Calculated properties

PBE run on cubic BaSO₄ finished: mean atomic volume = 17 Å^3/atom [experimental value: BaSO4 (Pnma): volume = 14.45 Å³/atom (diffraction)]
PBE run on zinc-blende InP [F-43m] finished: lattice parameter along the a axis = 5.965 Å, density = 4.563 g/cm3, average distance from each atom to its closest neighbor = 2.583 Å, minimum first-shell coordination distance d_min of P = 2.583 Å, longest P–neighbour distance in the first coordination sphere = 2.583 Å [experimental value: a = 5.868 Å (zincblende, 77 K), density = 4.79 g/cm³ (300 K)]